First-principles data

PBE+D3(BJ) gives ordered GaSe0.5S0.5 (P-6m2, #187) ((0001) in-plane biaxial strain of -0.5%) an energy relative to the unstrained cell of 0.550 meV/atom and a mean in-plane stress, positive in tension of -0.629 GPa.
r2SCAN gives ordered Si2.5Ge0.5C2 (P3m1, #156) an energy of formation of -0.04 eV per atom.
r2SCAN predicts that GeSc2Se2Te2 (I-4m2, #119) (uniaxially strained by +2.25% along [100], zero transverse strain) has a calculated band gap of 0.44 eV.
r2SCAN predicts that AgGaSeS (I212121) (-3% biaxial strain in the (001) plane, other dimensions held) has a calculated band gap of 1.41 eV. In the lab, AgGaSeS (alloy, I-42d) shows a band gap of 2.33 eV (nanostructure, UV-vis absorption edge extrapolation).
PBEsol gives Mg2Cd2Te3Se (C2) (-1% biaxial strain in the (001) plane) a calculated smallest direct gap of 1.358 eV.
PBEsol predicts that Zn2AsBr (P3m1) (remark: without LO-TO splitting) has a top optical phonon of 259 cm⁻¹.
PBEsol0 predicts that Hf2ZrSr3O9 (P4/mmm, #123) has a calculated band gap of 5.71 eV.
r2SCAN predicts that PtAgCuAl (Pmmm) (-0.8% uniaxial strain along [010]) has a longest distance from Pt to its first shell of neighbours of 2.838 Å and a mean transverse strain of 0.409 %.
PBE predicts that hexagonal close-packed nickel has a density of 8.939 g/cm³, a mean distance to the nearest neighbour of 2.482 Å, a lattice constant a of 2.482 Å, a lattice constant c of 4.088 Å and a shortest distance from Ni to another atom of 2.482 Å. Measurements on Ni (P63/mmc) find a = 2.5, c = 4.09 Å (hexagonal, condensed from nickel vapour). Measurements on Ni (Fm-3m) find a density of 8.902 g/cm³ (99.95% pure).
r2SCAN predicts that yttrium chloride (P63/m, #176) has a calculated band gap of 4.49 eV.
PET-OMat-S (machine-learned potential) predicts that Rh2Co3Al5 (P-6m2) has a bulk modulus of 107 GPa.
PET-OMat-S+D3(BJ) (machine-learned potential) gives zinc-blende aluminum arsenide (F-43m, #216) a volume of 22.8 Å³ per atom. Measurements on it find a volume of 22.67 Å³/atom (diffraction).